crystal; space group; functional; volume [Å³/atom]; observed
ScNi; No. 221; optB86b-vdW; 15.4; volume 15.94 Å³/atom (diffraction)
KInS2; No. 15; r2SCAN; 28.4; volume 27.91 Å³/atom (diffraction)